Computed values

crystal  symmetry  case  functional  remark  atomic volume [A^3/atom]  expt.
Ti4NbN5  R-3m, no. 166  uniaxial strain ε = -1.5% along [0001]  DFT (LDA)  -  9.3  -
ZnReS4  P2/m, no. 10  at 12 gigapascals  SevenNet-l3i5 (machine-learned potential)  doubtful: it relaxed to a cell whose proportions differ from the given one's by over 8%  15.3  -
WP2  Cmc21  -2% uniaxial strain along [010]  PET-MAD-S 1.6 (machine-learned potential)  -  14.7  unstrained WP2 (Cmc21): volume = 14.64 Å³/atom (diffraction)
PtAl4  Ccce, no. 68  -  vdW-DF  -  18.7  -